First-principles data

| Compound | Space group | measured | Method | V/N [Å^3/atom] |
|---|---|---|---|---|
| tetragonal YOF | P4/nmm | YOF (R-3m): volume 13.10 Å³/atom (diffraction) | optB86b-vdW | 13.4 |
| Sr₄O₅ | R-3m, No. 166 | - | r2SCAN | 17.3 |
| RhCe | Cmcm, No. 63 | - | r2SCAN | 21.6 |
| tin monoselenide (SnSe) | P6₃mc, No. 186 | SnSe (Fm-3m): volume 27.27 Å³/atom (diffraction) | HSE06+D3 | 27.3 |